With PBE, we obtain for Hf2SnS3Se3 in Cm (remark: doubtful: it includes the strain energy of another functional's geometry) a ΔEf of -1.06 eV atom⁻¹.

With PET-MAD-S 1.6 (machine-learned potential), we obtain for TaNb3 in Fm-3m a ΔEf of 0.00 eV atom⁻¹.

With PBEsol, we obtain for KAgNa2Ti2O6 in C2 a ΔEf of -2.22 eV atom⁻¹.

With PBEsol, we obtain for beta-lithium orthophosphate a ΔEf of -2.49 eV atom⁻¹. As measured, it has a formation enthalpy of -2096 kJ/mol (powder, 298.15 K, evaluated thermochemical data).

Calculations on In6Al2Sb5As3 in C2 with PBE yield a ΔEf of -0.18 eV atom⁻¹.

Calculations on Ni2Cu3 in C2/m with PBEsol yield a ΔEf of 0.02 eV atom⁻¹.

Calculations on palladium monoselenide in P6_3/mmc with PBEsol yield a ΔEf of -0.29 eV atom⁻¹.

Calculations on CsK3SeS5 in Cm with PBEsol yield a ΔEf of -0.84 eV atom⁻¹.

With PBEsol, we obtain for YScAlN3 in P2/m a ΔEf of -1.62 eV atom⁻¹.

Calculations on Cu3AgO2 in R-3m with optB88-vdW yield a ΔEf of -0.44 eV atom⁻¹.

With LDA, we obtain for SrCaNbTiO6 in Pmmm (remark: doubtful: it includes the strain energy of another functional's geometry) a ΔEf of -3.37 eV atom⁻¹.

With PBEsol, we obtain for NaCu4S2O2 in P3m1 a ΔEf of -0.42 eV atom⁻¹.

Calculations on HfSi2N4 in Pm with PET-OMAD-S (machine-learned potential) yield a ΔEf of -1.22 eV atom⁻¹.

Calculations on Cu3Sn in P6_3/mmc with MS2 (remark: doubtful: it includes the strain energy of another functional's geometry) yield a ΔEf of -0.05 eV atom⁻¹. Experiment gives Cu3Sn (ε) a formation enthalpy of -0.081 eV/atom (298 K).

Calculations on GeSb2SeTe3 in R3m with PBE (remark: doubtful: it includes the strain energy of another functional's geometry) yield a ΔEf of -0.18 eV atom⁻¹.

With AM05, we obtain for Tl2BiAsCl8 in Immm a ΔEf of -0.91 eV atom⁻¹.

With PBE+D3(BJ), we obtain for a sheet of CdI2-type MgBr2 in P-3m1 (1 layer) a ΔEf of -1.69 eV atom⁻¹.

Calculations on Hg2ZnS2Se in P3m1 with PBE+D3(BJ) (remark: doubtful: it includes the strain energy of another functional's geometry) yield a ΔEf of -0.33 eV atom⁻¹.

Calculations on PtNiGeSi in P21/m with optB88-vdW (remark: doubtful: it includes the strain energy of another functional's geometry) yield a ΔEf of -0.36 eV atom⁻¹.

Calculations on Au2CuSn3 in P-6m2 with LDA (remark: doubtful: it includes the strain energy of another functional's geometry) yield a ΔEf of -0.16 eV atom⁻¹.

With PBE, we obtain for TiNb5Cr2C4 in Pm (remark: doubtful: it includes the strain energy of another functional's geometry) a ΔEf of -0.44 eV atom⁻¹.

With WC, we obtain for SnGeSi2O8 in P-1 (remark: doubtful: it includes the strain energy of another functional's geometry) a ΔEf of -2.08 eV atom⁻¹.

Calculations on SnGeBi4Te8 in P-1 with LDA (remark: doubtful: it includes the strain energy of another functional's geometry) yield a ΔEf of -0.15 eV atom⁻¹.

With PET-OMat-S (machine-learned potential), we obtain for ZrVC2 in P4/mmm a ΔEf of -0.50 eV atom⁻¹.

With PBEsol, we obtain for a sheet of In2GaSb3Te9 a ΔEf of -0.13 eV atom⁻¹.

With PW91, we obtain for Mg3ZnSn2Ge2N8 in P1 (remark: doubtful: it includes the strain energy of another functional's geometry) a ΔEf of -0.37 eV atom⁻¹.

Calculations on TiTaMo2Si8 in C222 with vdW-DF-cx (remark: doubtful: it includes the strain energy of another functional's geometry) yield a ΔEf of -0.50 eV atom⁻¹.

With PBE, we obtain for Co3Ni2Cu in P-3m1 a ΔEf of 0.01 eV atom⁻¹.

With r2SCAN, we obtain for Pd2Cd3HgAl2 in Pm (remark: doubtful: it includes the strain energy of another functional's geometry) a ΔEf of -0.23 eV atom⁻¹.

With PBEsol, we obtain for LiAg3O2 in Ibam (remark: doubtful: it includes the strain energy of another functional's geometry) a ΔEf of -0.59 eV atom⁻¹.

With PBE+D3(BJ), we obtain for Bi2Sb2SeTe5 in R3m a ΔEf of -0.19 eV atom⁻¹.

With r2SCAN+rVV10, we obtain for HfTiN2 in P4/mmm (remark: doubtful: it includes the strain energy of another functional's geometry) a ΔEf of -2.03 eV atom⁻¹.